Formula & Symmetry & Case & measured & Method & Remark & Result \\
\hline
TiHf2C2N & I4mm, No. 107 & under uniaxial strain of -3% in the [110] direction & - & MACE-MPA-0 (machine-learned potential) & - & volume 11.3 Å³ per atom \\
Si3GeSn2 & I-4m2, No. 119 & - & - & PBE & - & volume 25.9 Å³ per atom \\
Si4Ge3C & P-43m & - & - & GFN1-xTB (tight binding) & - & volume 19.5 Å³ per atom \\
α-LiFeO2-type LiInO2 & - & biaxial ε∥ = -1.5%, (001) plane & - & PBEsol & - & mean electron effective mass 0.28 electron masses \\
Zr3S2Se4 & C2/m & - & - & PBE+D3(BJ) & - & density 5.106 g/cm³; mean distance to the nearest neighbour 2.611 Å; lattice constant a 6.412 Å; lattice constant b 11.10 Å; lattice constant c 5.971 Å; β of the conventional cell 90.50 ° \\
alpha-CsCl & - & under 1 GPa & CsCl (Pm-3m) at ambient pressure: volume 34.84 Å³/atom (diffraction) & LDA & - & volume 30.0 Å³ per atom \\
SbBN2 & Pmmn, No. 59 & - & - & rev-vdW-DF2 & - & lattice constant a 2.716 Å; lattice constant b 4.743 Å; lattice constant c 7.244 Å; density 5.716 g/cm³; mean distance to the nearest neighbour 1.638 Å; shortest distance from B to its first shell of neighbours 1.470 Å \\
potassium tungsten oxide (K2WO4) & C2/m, No. 12 & under 9 GPa & - & PBE & doubtful & hole mass (harmonic mean over directions) 5.763 m_e \\
gallium nitride (GaN) & P6_3/mmc, No. 194 & - & GaN (wurtzite, P63mc): band gap 3.5 eV (300 K) & WC & - & calculated band gap 1.16 eV \\
iron cobalt nickel silicide (FeCo2NiSi8) & P4/mmm, No. 123 & under 4 GPa & - & PBE & - & calculated band gap 0.00 eV \\
NbZrCN & P4/mmm & -1% uniaxial strain along [100] & - & PBEsol & - & lattice constant c 4.540 Å; density 7.703 g/cm³; mean distance to the nearest neighbour 2.234 Å; shortest distance from Nb to its first shell of neighbours 2.234 Å; longest distance from Nb to its first shell of neighbours 2.270 Å; mean transverse strain 0.265 % \\
intermetallic TiNbCo4 & R-3m, No. 166 & under +1.5% shear between [1-100] and [0001] & - & PBEsol & - & density of states within about 0.4 eV of the Fermi level 1.415 states/eV per atom; energy relative to the unstrained cell 0.962 meV/atom; shear stress 1.694 GPa \\
GaAlBN3 & P3m1 & - & - & SevenNet-l3i5 (machine-learned potential) & - & formation energy -0.73 eV per atom \\
La2Zr2O7 pyrochlore & - & under uniaxial strain of +3% in the [001] direction & - & r2SCAN & - & mean electron effective mass 1.02 electron masses \\
indium gallium aluminum sulfide (InGaAl2S6) & Cm, No. 8 & - & - & PBE & doubtful & hole mass (harmonic mean over directions) 1.002 m_e \\
ordered Ga0.8Al0.2P & R3m, No. 160 & - & - & PBEsol & - & elastic constant C13 41.43 GPa; elastic constant C33 173.5 GPa; elastic constant C44 45.59 GPa; Poisson's ratio (Hill average) 0.248; Vickers hardness (empirical estimate) 7.797 GPa; longitudinal speed of sound in a polycrystal 6.376 km/s \\
calcium magnesium arsenide (CaMg2As2) & P-3m1, No. 164 & biaxial ε∥ = -0.8%, (0001) plane & unstrained CaMg2As2 (P-3m1): volume 23.26 Å³/atom (diffraction) & PET-OMat-S+D3(BJ) (machine-learned potential) & - & volume 22.4 Å³ per atom \\
InGaSSe & R3m, No. 160 & under uniaxial strain of -3% in the [11-20] direction & - & r2SCAN+D3(BJ) & - & lattice constant a 3.800 Å; lattice constant c 24.46 Å; density 4.909 g/cm³; mean distance to the nearest neighbour 2.474 Å; shortest distance from Ga to its first shell of neighbours 2.452 Å; longest distance from Ga to its first shell of neighbours 2.612 Å \\
strontium lead titanium sulfide (SrPbTi2S6) & P4/mmm, No. 123 & under 2 GPa & - & PBEsol & - & calculated band gap 0.00 eV \\
L12 PdCu3 & Pm-3m, No. 221 & initial space group: Pm-3m & - & r2SCAN & doubtful & mean Fermi velocity 6.783 10⁵ m/s \\
aluminum gallium zinc oxide (AlGaZnO4) & Imma, No. 74 & - & - & LDA & doubtful: it includes the strain energy of another functional's geometry & formation energy -2.54 eV per atom \\
intermetallic TiAl & P-6m2, No. 187 & biaxial ε∥ = +1.6%, (11-20) plane & - & PET-OMat-S (machine-learned potential) & - & volume 16.9 Å³ per atom \\
GeBiSbTe4 & R3m, No. 160 & biaxial ε∥ = -1%, (0001) plane & - & rev-vdW-DF2 & doubtful: the gap is so narrow that the bands may be inverted & mean electron effective mass 0.12 electron masses \\
magnesium aluminum boride (MgAl3B8) & Fmmm, No. 69 & - & - & LDA & doubtful: it includes the strain energy of another functional's geometry & formation energy -0.08 eV per atom \\
AuBr & P42/ncm & -4.5% uniaxial strain along [100] & unstrained AuBr (P42/ncm): volume 28.02 Å³/atom (diffraction) & PBE+D3(BJ) & - & volume 27.1 Å³ per atom \\
MnS2 & Pa-3 & - & - & r2SCAN & - & net magnetic moment 0.34 μB per atom \\
VSnSe2S2 & P3m1, No. 156 & - & - & rev-vdW-DF2 & - & net magnetic moment 0.17 μB per atom \\
titanium vanadium silicide (Ti3V2Si3) & P6_3/mcm, No. 193 & biaxial ε∥ = -1.5%, (10-10) plane & - & CHGNet 0.3.0 (machine-learned potential) & - & volume 14.2 Å³ per atom \\
intermetallic CoFe & C2/m, No. 12 & - & CoFe (ordered CsCl type, Pm-3m): saturation moment per atom 2.5 μB (298 K, atomically ordered, approximate value) & WC & - & net magnetic moment 2.16 μB per atom \\
ordered Ta0.5Nb0.5Co2 & P-6m2, No. 187 & non-spin-polarized & - & PBEsol & doubtful: it includes the strain energy of another functional's geometry & energy relative to the ferromagnetic start -0.34 meV per Co atom \\
ordered Zr0.25Ti0.75Si2 & C222, No. 21 & under uniaxial strain of -2% in the [100] direction & - & PET-OMat-S (machine-learned potential) & - & volume 14.6 Å³ per atom \\
tantalum vanadium oxide (TaVO5) & Cmcm, No. 63 & under 4 GPa & TaVO5 (Pnma) at ambient pressure: volume 16.19 Å³/atom (diffraction) & r2SCAN & - & volume 15.0 Å³ per atom \\